First-principles data

Q: What does r2SCAN+SOC give for Ta4NbMo2C7 (Cm)?
A: The density of states within about 0.4 eV of the Fermi level is 0.384 states/eV per atom.

Task: estimate the HSE06 result for a Bi-on-Al substitution (4-fold site) in sillimanite (Al$_{2}$SiO$_{5}$) (Pnma) (on 1 of 16 sublattice sites).
Answer: lattice constant a 7.652 Å, lattice constant b 5.777 Å, lattice constant c 7.647 Å, mean distance from the doped site to its 4 nearest neighbours 2.169 Å and change in volume per atom 1.700 %

Task: estimate the r2SCAN+D3(BJ) result for a nanosheet of mercury selenide (HgSe) (Pnma) (2 layers).
Answer: hole mass (harmonic mean over directions) 0.207 m_e

Task: estimate the LDA+U+SOC result for the Cu_Mo defect (site 1 of 2) in beta-magnesium molybdate (1 in 4).
Answer: theoretical widest gap near the Fermi level 1.805 eV and theoretical gap between filled and empty levels 0.232 eV
In experiments on undoped MgMoO4 (C2/m), the band gap is 4.97 eV (single crystal, optical absorption edge).

Q: What does N12 give for Ba2IrCuS5O (Cm) (remark: doubtful)?
A: The density of states within about 0.4 eV of the Fermi level is 0.524 states/eV per atom.

Q: What does HSE06 give for the neutral Zr_Pd defect (site 4 of 4) in Zr2Pd9Ge (P4/mmm) (24-atom cell)?
A: The density of states within about 0.4 eV of the Fermi level is 0.268 states/eV per atom.

Q: What does PBEsol give for MgRh4Al3 (P4/mmm)?
A: The density of states within about 0.4 eV of the Fermi level is 0.182 states/eV per atom.

Q: What does SG4 give for KNa2Au3P2 (R-3m)?
A: The elastic constant C44 is 17.16 GPa, the Poisson's ratio (Hill average) is 0.316, the longitudinal speed of sound in a polycrystal is 2.884 km/s, the transverse speed of sound in a polycrystal is 1.496 km/s and the elastic Debye temperature is 176.2 K.

Task: estimate the HSE06 result for Ba4Ni4SiGe7 (Cm).
Answer: density of states within about 0.4 eV of the Fermi level 0.448 states/eV per atom and energy of mixing from BaNiGe2 and BaNiSi2 in the Cmcm structure 6.704 meV/atom

Q: What does PET-OMat-S (machine-learned potential) give for a neutral In-on-P antisite (site 1 of 4) in InAl3P4 (R3m) (32-atom cell, from the pure elements)?
A: The defect formation energy is 2.81 eV.

Task: estimate the SG4 result for Sr2NiGe2 (010) (C2/m) (4.3 Å film).
Answer: density of states within about 0.2 eV of the Fermi level 0.757 states/eV per atom

Task: estimate the r2SCAN result for ordered Mg0.5Cd0.5S0.75Se0.25 (Cmmm).
Answer: lattice constant a 7.643 Å, lattice constant b 10.84 Å and lattice constant c 3.823 Å

Task: estimate the PBEsol result for the (11-20) surface of lithium azide (LiN3) (R-3m) (9.7 Å film).
Answer: surface energy 0.16 J/m2

Q: What does HSE06 give for Pd8SnSb2 (100) (C2/m) (13.8 Å film)?
A: The theoretical band gap is 0.00 eV.

Q: What does HSE06 give for Sc2HfCu (110) (P4/mmm) (8.9 Å film)?
A: The density of states within about 0.2 eV of the Fermi level is 0.825 states/eV per atom.

Task: estimate the r2SCAN-L result for the (110) surface of YMn4Si2 (Cmmm) (14.7 Å film).
Answer: theoretical band gap 0.00 eV